DFT results

- HfGeSiSe6 in P2, No. 3: MACE-MPA-0 (machine-learned potential) minimum optical phonon frequency ω_min at the Γ point (imaginary modes negative) -47.32 cm-1
- BaTaO3 in Pm-3m, No. 221: DFT-PBE minimum optical phonon frequency ω_min at the Γ point (imaginary modes negative) 113.0 cm-1
- ordered InP0.5Sb0.5 in P3m1, No. 156, +0.5% uniaxial strain along [0001]: DFT (LDA) minimum optical phonon frequency ω_min at the Γ point (imaginary modes negative) 35.53 cm-1
- LiIn3 in Pm-3m, No. 221: DFT-PBEsol minimum optical phonon frequency ω_min at the Γ point (imaginary modes negative) 63.50 cm-1
- Li2NbBiO6 in R3, No. 146: DFT-PBE minimum optical phonon frequency ω_min at the Γ point (imaginary modes negative) 115.0 cm-1, mean electronic dielectric constant ε∞ 5.551, directionally averaged long-wavelength refractive index 2.356
- tetragonal YOCl in P4/nmm, No. 129, +1.5% biaxial strain in the (001) plane: DFT-PBEsol minimum optical phonon frequency ω_min at the Γ point (imaginary modes negative) 85.16 cm-1, mean electronic dielectric constant ε∞ 4.425, directionally averaged long-wavelength refractive index 2.104, Δn (ne − no) -0.065
- BaO in P4/nmm, No. 129: DFT-PBE minimum optical phonon frequency ω_min at the Γ point (imaginary modes negative) 114.5 cm-1, mean electronic dielectric constant ε∞ 4.505, directionally averaged long-wavelength refractive index 2.122, Δn (ne − no) -0.189; vs measured: BaO (Fm-3m): electronic permittivity 4 (square of refractive index), refractive index 1.98 (at 589 nm, made by fusion)
- TaNb3As2P2 in Cm, No. 8, -0.8% uniaxial strain along [010]: PET-OMat-S (machine-learned potential) minimum optical phonon frequency ω_min at the Γ point (imaginary modes negative) 120.8 cm-1
- TaWCSi in R3m, No. 160: PET-OMAD-S (machine-learned potential) (remark: doubtful: it relaxed to a cell whose proportions differ from the given one's by over 8%) minimum optical phonon frequency ω_min at the Γ point (imaginary modes negative) 101.9 cm-1
- SrCo2ZrO6 in P4/mmm, No. 123: SevenNet-0 (machine-learned potential) minimum optical phonon frequency ω_min at the Γ point (imaginary modes negative) -219.3 cm-1
- HfSSe in P-3m1, at 2 GPa: PET-OMat-S+D3(BJ) (machine-learned potential) minimum optical phonon frequency ω_min at the Γ point (imaginary modes negative) 32.24 cm-1
- SrCd2As2 in P-3m1, No. 164, +2% uniaxial strain along [1-100]: DFT-PBEsol minimum optical phonon frequency ω_min at the Γ point (imaginary modes negative) 59.47 cm-1
- Y2HfGeO7 in Cm, +0.8% uniaxial strain along [010]: DFT-PBEsol minimum optical phonon frequency ω_min at the Γ point (imaginary modes negative) 96.82 cm-1, mean electronic dielectric constant ε∞ 3.622, directionally averaged long-wavelength refractive index 1.903
- InB3Sb4 in P-43m, No. 215: DFT-PBEsol minimum optical phonon frequency ω_min at the Γ point (imaginary modes negative) 66.86 cm-1
- Cd3ZnS3Se in R3m, No. 160, +2.4% biaxial strain in the (10-10) plane: Stillinger-Weber (force field) minimum optical phonon frequency ω_min at the Γ point (imaginary modes negative) 116.4 cm-1
- W2ReO9 in Cmmm, No. 65: PET-OMat-S (machine-learned potential) minimum optical phonon frequency ω_min at the Γ point (imaginary modes negative) 29.57 cm-1
- YAl2BO6 in R32: MACE-MPA-0 (machine-learned potential) minimum optical phonon frequency ω_min at the Γ point (imaginary modes negative) -113.1 cm-1
- M'-type GdTaO4: DFT-PBE minimum optical phonon frequency ω_min at the Γ point (imaginary modes negative) 96.75 cm-1
- CaMg2Bi2 in P-3m1, No. 164: DFT-r2SCAN minimum optical phonon frequency ω_min at the Γ point (imaginary modes negative) 58.69 cm-1
- tetragonal CsO2, at 4 GPa: DFT-PBEsol minimum optical phonon frequency ω_min at the Γ point (imaginary modes negative) 177.7 cm-1
- 2H-CuAlO2, +2.4% biaxial strain in the (0001) plane, other dimensions held: DFT-PBEsol minimum optical phonon frequency ω_min at the Γ point (imaginary modes negative) 74.36 cm-1, mean electronic dielectric constant ε∞ 5.509; vs measured: unstrained CuAlO2 (R-3m): electronic permittivity 5.1 (single crystal, in the basal plane, fit to refractive-index dispersion from interference fringes)
- TiPtP2Cl2 in P2/m: MACE-MPA-0 (machine-learned potential) minimum optical phonon frequency ω_min at the Γ point (imaginary modes negative) -159.4 cm-1
- RbCa2AsSe in I-4m2: PET-OMAD-S+D3(BJ) (machine-learned potential) minimum optical phonon frequency ω_min at the Γ point (imaginary modes negative) 34.51 cm-1
- WSTe, sheet, -1% biaxial strain in its plane: PET-MAD-S 1.6+D3(BJ) (machine-learned potential) minimum optical phonon frequency ω_min at the Γ point (imaginary modes negative) 151.8 cm-1